Formula; Space group; Case; measured; Theory; Remark; Volume [Å³ per atom]
CsCl-type ZnEr; -; -2% uniaxial strain parallel to [110]; -; r2SCAN+D4; -; 21
PtW2Se2Te4; P3m1; -; -; rev-vdW-DF2; -; 25
ordered Mg0.5Zn0.5O; R3m; +2.4% uniaxial strain parallel to [11-20]; -; LDA; -; 12
Na4AsI; I4/mmm; -; -; revTPSS; -; 32
VAsBr; Cmmm; -; -; PBEsol; -; 21
GaAuHf; P-6m2; under biaxial strain of +4.5% in the (0001) plane; -; PET-OMat-S (machine-learned potential); doubtful; 19
CsFe2SiAs; I4mm; +1% biaxial strain in the (001) plane; -; PET-OMat-S (machine-learned potential); doubtful: it relaxed to a cell whose proportions differ from the given one's by over 8%; 23
Mg6LuSc; P-6m2; -; -; PET-OMAD-S (machine-learned potential); -; 23
ordered Sn0.5GeSi1.5N4; C2; under biaxial strain of -2% in the (001) plane; -; PBEsol; -; 11
SiO2; P6222; -; volume 13.23 Å³/atom (diffraction); r²SCAN; -; 14
In2Si2O7; C2/m; -; volume 11.89 Å³/atom (300 K, diffraction); PET-OMat-S (machine-learned potential); -; 12
Hf3P2Se2S; Amm2; under 4.5 GPa; -; PET-OMat-S (machine-learned potential); -; 20
ZrTiV2O8; C222; -; -; PBEsol; -; 12
MoNbS4; P-6m2; under 0.5 GPa; -; r2SCAN+D3(BJ)-ATM; -; 19
MoTiS5; Pmn21; under 3 GPa; -; PBEsol; -; 20
Ni2NBr; P-6m2; at 10 GPa; -; SevenNet-l3i5 (machine-learned potential); -; 12
Ti2TaZrSi4; Pmmm; under 8 GPa; -; PET-OMat-S (machine-learned potential); -; 15
CdAs2; I4122; +2% biaxial strain in the (001) plane; -; r²SCAN; -; 26
PdNi; R-3m; -; -; PBE; -; 13
InSc2Y2N5; Cm; -; -; PBEsol; -; 13
AlCu2Co2; Imm2; -0.5% uniaxial strain parallel to [100]; -; PBEsol; -; 11
Sn2Si3Ge5; I-4m2; -2.4% uniaxial strain along [110]; -; GFN1-xTB (tight binding); -; 25
ordered Cd0.5Zn0.5O; R-3m; under 12 GPa; -; PET-OMat-S (machine-learned potential); -; 11
YScGaN3; P3m1; -; -; PBE; -; 12